Simulation summary

Co3Ru2Nb in P3m1 | GGA-PBEsol | mean atomic volume: 12.6 Å3/atom
AsSbSTe2, 2D sheet, in-plane ε_xx = ε_yy = +1.5% | HSE06@PBE (remark: doubtful: the k-points may have missed a band edge, or a crossing of bands) | theoretical band gap E_g: 1.31 eV
copper gallium sulfide in Ama2 | WC | heat of formation: -0.62 eV/atom
rocksalt tantalum carbide in Fm-3m | r²SCAN | mean atomic volume: 11.1 Å3/atom; vs experiment: volume = 11.04 Å³/atom (diffraction)
AlInCu2Te4 in I-4, +1.2% [110] uniaxial strain | GGA-PBEsol | ⟨ε_⊥⟩: -0.373 %
NiIrCoRuSi8 in Pmm2 | r²SCAN | density of states N(E) averaged over approximately E_F ± 0.4 eV: 0.324 states/eV per atom
SnCuAg2 in Pmm2, -0.5% [001] uniaxial strain | TPSS | density of states N(E) averaged over approximately E_F ± 0.2 eV: 0.265 states/eV per atom
Cs4NbPtF12 in P-3m1 | GGA-PBE | mean atomic volume: 21.5 Å3/atom
NbMoO5 in Amm2, -0.5% uniaxial strain along [001] | GGA-PBEsol | net magnetic moment μ: 0.08 μB/atom
Al6Cu2Co in P-3m1 | PET-OMat-S (machine-learned potential) | incompressibility: 98 GPa
TiTaCu2 in Fm-3m | GGA-PBEsol | density of states N(E) averaged over approximately E_F ± 0.2 eV: 1.204 states/eV per atom | avg. Fermi velocity v_F: 1.942 10⁵ m/s
ReWS4, 2D sheet, uniaxial strain ε_yy = -2%, y in-plane and ⊥ shortest lattice vector | PBE+rVV10L | workfunction: 4.26 eV
ZnMg5S6 in C2/m | GGA-PBEsol | average of the 6 shortest interatomic distances from the S site: 2.577 Å
silicon diselenide in I-42d | GGA-PBE | mean atomic volume: 27.5 Å3/atom; vs experiment: SiSe2 (Ibam): volume = 28.28 Å³/atom (diffraction)
Al4P3As in Cm | r²SCAN+D3(BJ) | m_h* (harmonic average over directions): 0.342 m0 | Hill shear modulus: 50.09 GPa | Young's modulus (Voigt–Reuss–Hill average): 126.5 GPa | Poisson's ratio (Voigt–Reuss–Hill average): 0.263 | Vickers hardness H_V from an empirical formula: 7.564 GPa
Pb3SnSe4 in Pm-3m | r²SCAN | mean atomic volume: 29.0 Å3/atom
nickel(II) sulfide in Fm-3m | LDA | density of states N(E) averaged over approximately E_F ± 0.4 eV: 0.763 states/eV per atom | largest on-site spin moment: 0.000 μ_B; vs experiment: NiS (P63/mmc): ordered moment = 1.66 μB (for Ni, 4.2 K, neutron powder diffraction)
PbSnO2 in Pma2, +2% biaxial strain in the (001) plane, other dimensions held | PBE0@PBE (remark: doubtful: the k-points may have missed a band edge, or a crossing of bands) | theoretical band gap E_g: 3.13 eV
W7Nb in Im-3m, in the unit cell of NbAg7 | GGA-PBE | density of states N(E) averaged over approximately E_F ± 0.2 eV: 0.466 states/eV per atom
CaRb2H4 in I4/mmm, -2% equibiaxial strain in (110) | WC | m_h* (harmonic average over directions): 1.276 m0 | strain energy per atom: 2.252 meV per atom | avg. in-plane stress (+ = tension): -0.912 GPa
Cu2NiCo in P3m1, (0001) plane strained biaxially by -2.4%, remaining dimensions unchanged | GGA-PBEsol | density of states N(E) averaged over approximately E_F ± 0.2 eV: 0.639 states/eV per atom | spin polarisation near the Fermi level: -33.60 % | largest on-site spin moment: 1.612 μ_B | strain energy per atom: 22.46 meV per atom | avg. in-plane stress (+ = tension): -13.65 GPa
InAg2Mg in Fm-3m, in the unit cell of MgAg2Cd | PET-OMat-S (machine-learned potential) | Hill shear modulus: 17.66 GPa | Young's modulus (Voigt–Reuss–Hill average): 49.10 GPa | stiffness matrix element C11: 78.87 GPa | stiffness matrix element C12: 72.42 GPa | stiffness matrix element C44: 44.60 GPa | Poisson's ratio (Voigt–Reuss–Hill average): 0.390
Ni4ScNaSi2 in P-6m2 | GGA-PBEsol | density of states N(E) averaged over approximately E_F ± 0.2 eV: 0.576 states/eV per atom
Cu3S2Se in P-6m2, +1.2% [0001] uniaxial strain | SevenNet-l3i5 (machine-learned potential) | mean atomic volume: 18.2 Å3/atom